Computed values

| Crystal | Space group | Case | Functional | Remark | Result | observed |
|---|---|---|---|---|---|---|
| MgCdTe2 | P-4m2 | - | DFT (PBEsol) | - | lowest q = 0 optical phonon frequency ν_opt (minus sign if imaginary) 41.50 1/cm; isotropic average of the lattice thermal conductivity tensor at room temperature 5.187 W/m·K; phonon thermal conductivity perpendicular to the c-axis at room temperature 5.397 W/m·K; κ_L,c(300 K) 4.768 W/m·K; isotopically pure lattice thermal conductivity κ_pure at room temperature, averaged over x, y and z 5.288 W/m·K | - |
| B2 cobalt aluminide | Pm-3m | at 6 GPa | DFT (PBEsol) | - | V/N 10.9 Å^3/atom | - |
| Tc | Fm-3m | - | DFT (PBE) | - | bulk elastic modulus 303 GPa | Tc (P63/mmc): bulk modulus 288 GPa (X-ray diffraction in a diamond anvil cell to 67 GPa) |
| RuPtAgGa | F-43m | at the lattice parameters of RuPtAgAl | PET-OMAD-S (machine-learned potential) | - | lowest q = 0 optical phonon frequency ν_opt (minus sign if imaginary) 135.2 1/cm | - |
| In2Ni | I4/mcm | - | MACE-MPA-0 (machine-learned potential) | - | E_form -0.14 eV atom⁻¹ | - |
| AuCu3-type LuPt3 | - | - | optB86b-vdW | without LO-TO splitting | ω_max(Γ) 168 1/cm | - |
| Ga2PSb | P-4m2 | - | DFT (PBEsol) | - | c44 47.42 GPa; polycrystalline Poisson's ratio ν (Hill average) 0.251; H_V (empirical estimate) 5.839 GPa; polycrystalline P-wave velocity 4.801 km/s; transverse sound velocity v_t of the polycrystalline aggregate 2.769 km/s; θ_D from elastic constants 317.1 K | - |
| La4Bi3Sb | Pm-3m | - | DFT (PBEsol) | - | bulk elastic modulus 54 GPa | - |